Computed values

formula	space group	system	functional	remark	result	measured
NaSb (sodium antimonide)	P6₃/mmc	-	PET-OMat-S (machine-learned potential)	-	energy relative to the P21/c structure 630.1 meV/atom	-
2H-zinc sulfide	-	-3% strain applied along the [11̄00] axis	PBE	without LO-TO splitting	top optical phonon 325 cm-1	unstrained ZnS (F-43m): highest zone-centre phonon 277 cm⁻¹ (Raman scattering at room temperature)
Co-Ag-Cu compound CoAgCu	Imm2	P = 6 GPa	PBEsol	-	lattice constant a 2.600 Å; lattice constant b 3.551 Å; lattice constant c 8.098 Å; density 10.23 g/cm³; mean distance to the nearest neighbour 2.535 Å; shortest distance from Cu to its first shell of neighbours 2.502 Å	-
Si₈Ge₃C₃Sn₂	P3m1	+2% strain applied along the [0001] axis	r2SCAN	-	density of states within about 0.4 eV of the Fermi level 0.186 states/eV per atom; energy relative to the unstrained cell 4.874 meV/atom; uniaxial stress, positive in tension 4.021 GPa	-
Fe₃Ag₂TeO₈	P1̄	-	PBE+U	-	net moment 0.3 μB/atom	-
HfZrN (hafnium zirconium nitride)	Cmmm	(100) biaxial strain, ε = -2.4%	PBE	-	density of states at the Fermi level 0.458 states/eV per atom; mean in-plane stress, positive in tension -10.72 GPa	-
MoTeSe	R3m	(0001) biaxial strain, ε = +2%	PBE+D3(BJ)	-	volume 22 Å³/atom	-
nickel	Fm3̄m	-	MACE-MPA-0 (machine-learned potential)	-	shear modulus (Hill average) 94.93 GPa; Young's modulus (Hill average) 248.4 GPa; elastic constant C11 290.1 GPa; elastic constant C12 179.1 GPa; elastic constant C44 136.0 GPa; Poisson's ratio (Hill average) 0.308	shear modulus 77 GPa (annealed), Young's modulus 210 GPa (fcc), C11 248.1 GPa (single crystal, 300 K), C12 150.8 GPa (fcc), C44 124.7 GPa (single crystal, 293 K, adiabatic), Poisson's ratio 0.31 (fcc)
lithium thiogallate	R3m	-	mBJ	-	hole mass (harmonic mean over directions) 0.747 m_e	-
Bi2S2Te	I41md	-	MACE-MPA-0+D3(BJ) (machine-learned potential)	-	lowest optical phonon at the zone centre (negative if imaginary) -36.83 cm⁻¹	-
FeBi2Se4	-	sheet, +6% biaxial strain in its plane	revPBE	-	density of states within about 0.2 eV of the Fermi level 0.572 states/eV per atom; spin polarisation near the Fermi level -86.35 %; largest spin moment on one atom 3.325 μB	-
Li2BC2	I4/mmm	-	PBEsol	-	density of states within about 0.2 eV of the Fermi level 0.264 states/eV per atom	-
hexagonal boron nitride	-	+1.5% strain along the [11̄00] axis, no transverse cell relaxation	rVV10	doubtful	hole mass (harmonic mean over directions) 1.064 m_e	-
TiReS3Se	P3m1	-1% biaxial strain in the (0001) plane	PBE+D3(BJ)	-	largest spin moment on one atom 0.270 μB; energy relative to the unstrained cell 2.503 meV/atom; mean in-plane stress, positive in tension -1.871 GPa	-
CdHgS₂ (cadmium mercury sulfide)	P3m1	-	optB88-vdW	-	shear modulus (Hill average) 12.92 GPa; Young's modulus (Hill average) 35.94 GPa; elastic constant C11 73.18 GPa; elastic constant C12 48.75 GPa; elastic constant C13 41.22 GPa	-
MgY4ScFe2	R-3m	-	PBE	-	density 4.694 g/cm³; mean distance to the nearest neighbour 3.068 Å; lattice constant a 5.064 Å; lattice constant c 25.64 Å; mean distance from the Fe site to its 14 nearest neighbours 3.351 Å	-
CrTiZrN₃ (chromium titanium zirconium nitride)	Imm2	-	PBE	-	volume 10 Å³/atom	-
V₂WMoS₈ (vanadium tungsten molybdenum sulfide)	P6̄m2	(0001) biaxial strain, ε∥ = +1.5%, ε⊥ = 0	rev-vdW-DF2	-	net moment 0.1 μB/atom	-
HInO₂	Pmn2₁	-	PET-OMat-S (machine-learned potential)	-	volume 10 Å³/atom	volume 9.80 Å³/atom (diffraction)
LaAsIn₂O₆	P3̄m1	-	MACE-MPA-0+D3(BJ) (machine-learned potential)	without LO-TO splitting	top optical phonon 571 cm-1	-
Hf₂ZrSnO₈ (hafnium zirconium tin oxide)	I4̄2m	-	r2SCAN	-	lattice constant a 5.073 Å; lattice constant c 10.52 Å; density 8.526 g/cm³; mean distance to the nearest neighbour 2.031 Å	-
silica	C2	-	PBE	doubtful	hole mass (harmonic mean over directions) 4.787 m_e	-
Zr2Ti3N5	R-3m	at 4.5 GPa	PET-OMat-S (machine-learned potential)	-	volume 10 Å³/atom	-
CsWN₂F	P4/mmm	-	PET-MAD-S 1.6 (machine-learned potential)	-	elastic constant C44 92.42 GPa; Poisson's ratio (Hill average) 0.186; longitudinal speed of sound in a polycrystal 5.908 km/s; transverse speed of sound in a polycrystal 3.670 km/s; elastic Debye temperature 495.5 K	-